First-principles data

LDA predicts that a neutral As vacancy (site 2 of 6) in InAl7As8 (Pmm2) (32-atom cell) (remark: doubtful) has a net μ_spin per cell of 0.919 μB. HSE06 predicts that Al substituting for Ni in ZrNi3S3 (R-3) (1 in 12) has a net μ_spin per cell of 4.523 μB and a largest local spin magnetic moment μ_spin of 0.840 μB. TASK predicts that In substituting for Pt in Ba4PtO6 (R-3c) (1 in 4) has a computed width of the largest electronic gap close to E_F of 2.662 eV and a computed HOMO-LUMO gap of 0.000 eV. r2SCAN gives a substitutional cadmium impurity at the silver site in Ag₂ZnIn (I4/mmm) (1 in 16) a substitutional energy of 0.3 eV. PET-OMat-S+D3(BJ) (machine-learned potential) predicts that Hf4ZrS4Se6 (Cm) has a lowest zone-center optical phonon frequency (negative if imaginary) of 45.00 cm⁻¹. SevenNet-0 (machine-learned potential) gives V12Zn3HgN2 (I4mm) an ω_max(Γ) of the simulation cell of 559.0 cm⁻¹ and an energy relative to the composition-weighted average of V₆Zn₂N and V₆Hg₂N in their P4/mmm forms of -13.01 meV atom⁻¹. LDA predicts that a substitutional silver impurity at the copper site in HfCu₂ (P6/mmm) (1 in 24) (remark: doubtful: it includes the strain energy of another functional's geometry) has a substitutional energy of 0.4 eV. HSE03 predicts that a sheet of ZrSe₂ (P6̄m2) (3 layers) has a computed direct band gap of 1.598 eV. Experiment gives bulk ZrSe2 (P-3m1) a smallest direct gap of 1.61 eV. PBEsol gives Zn₅Cd₃S₈ (Cm) a harmonic mean of the directional hole effective masses of 0.395 m_0 and an energy relative to the composition-weighted average of ZnS and CdS in their P63mc forms of 16.62 meV atom⁻¹. HSE06 predicts that a neutral Mn vacancy in Mg2CrMn3S8 (R-3m) (28-atom cell) has a density of states N(E) averaged over approximately E_F ± 0.4 eV of 0.170 states/eV per atom, a spin polarization near E_F of 92.78 %, a net μ_spin per cell of 23 μB and a largest local spin magnetic moment μ_spin of 3.789 μB. r2SCAN gives the (100) facet of EuC₂ (I4/mmm) (9.5 Å film) a surface energy γ of 1.1 J m⁻². HISS predicts that a sheet of NaH₃O₂ (Pbca) (1 layer) has a computed energy band gap of 6.7 eV. MACE-MPA-0 (machine-learned potential) predicts that HfTaMn₂ (P4/mmm) has an atomic volume of 15 Å³/atom. PBEsol gives a substitutional arsenic impurity at the sulfur site (site 2 of 3) in wurtz-stannite Ag₂CdGeS₄ (1 in 16) (remark: doubtful: the moment doesn't fit the electron count, so bands are partly filled on this k-mesh) a net μ_spin per cell of 0.778 μB and a largest local spin magnetic moment μ_spin of 0.187 μB. HSE06 gives a substitutional vanadium impurity at the titanium site (site 1 of 2) in Ti₃Sn (I4/mmm) (1 in 27) a spin polarization near E_F of -6.09 %, a net μ_spin per cell of 0.248 μB and a largest local spin magnetic moment μ_spin of 2.439 μB. LDA gives a neutral tin antisite on the germanium site (next to 1 Se and 5 Te) in Sn₂Ge₄SeTe₅ (Pm) (24-atom cell, from the pure elements) (remark: doubtful: it includes the strain energy of another functional's geometry) an E_f of -0.4 eV. MS-PBEl predicts that a substitutional cadmium impurity at the gallium site in Li₈Rh₄AlGa₃ (P4̄3m) (1 in 6) (remark: doubtful: it includes the strain energy of another functional's geometry) has a substitutional energy of 1.1 eV. r2SCAN predicts that the (100) surface of YFe2GeP (I4mm) (7.7 Å film) (remark: doubtful) has an electron work function of 4.1 eV. PBEsol predicts that a neutral hafnium monovacancy (site 6 of 7) in Hf₇TaC₆N₂ (Cm) (48-atom cell) has a density of states N(E) averaged over approximately E_F ± 0.4 eV of 0.223 states/eV per atom. HISS predicts that N substituting for O (site 2 of 3) in La2WO6 (P21/c) (1 in 24) has a computed width of the largest electronic gap close to E_F of 3.714 eV, a computed HOMO-LUMO gap of 3.714 eV, a net μ_spin per cell of 1 μB and a largest local spin magnetic moment μ_spin of 0.728 μB. HISS predicts that U₂Ni₂Sn (P4/mbm) has a computed energy band gap of 0.0 eV. In the lab, it shows a band gap of 0 eV (a metal, no gap). HSE06 gives the (001) facet of Sr₂NbN₃ (C2/c) (12.5 Å film) a conduction band minimum below the vacuum level of 1.8 eV. r²SCAN+D3(BJ) predicts that a sheet of CuAsO₂ (P1̄) (1 layer) has a formation energy of -0.8 eV per atom. PBEsol predicts that the (001) facet of ScCr₂Te₄ (C2/m) (12.2 Å film) has a mean nearest-neighbor separation of 2.660 Å, a film thickness (nucleus to nucleus) of 11.74 Å and a shortest nearest-neighbor distance of 2.561 Å. r²SCAN+SOC gives Sc₂Rh₄ZnIn (C2/m) a computed energy band gap of 0.0 eV. SevenNet-l3i5 (machine-learned potential) gives a substitutional carbon impurity at the selenium site in stannite Cu₂CdSnSe₄ (1 in 16) a substitutional energy of 3.8 eV. PBEsol gives a neutral iodine monovacancy in Eu₂PI (R3̄m) (28-atom cell) an average nearest-neighbor outward relaxation at the defect site of -0.026 Å and a largest atomic shift in the host crystal of 0.033 Å. PBEsol0 predicts that a neutral zinc antisite on the cadmium site in CdZn₃Te₄ (P4̄m2) (32-atom cell) has a computed width of the largest electronic gap close to E_F of 2.461 eV and a computed HOMO-LUMO gap of 2.461 eV. r2SCAN gives a neutral Ti-on-Mo antisite in ZrTi2MoN2 (P2/m) (24-atom cell) an average nearest-neighbor outward relaxation at the defect site of -0.017 Å and a largest atomic shift in the host crystal of 0.067 Å. PBEsol gives a (0001) film of NbAu₄ (about 12 Å thick ({111} on the underlying cubic axes), with Hg for the outermost Au) a mean nearest-neighbor separation of 2.869 Å, a thickness between the outermost atoms of 9.890 Å and a substituent–host NN distance in the slab of 3.109 Å. PBEsol gives the (112̄0) facet of Pb₅Se₂Te₃ (R3̄m) (8.9 Å film) a surface energy γ of 0.3 J m⁻². GAM predicts that the (110) facet of RuNi₄Al₅ (P4/mmm) (8.3 Å film) has an electron work function of 4.7 eV.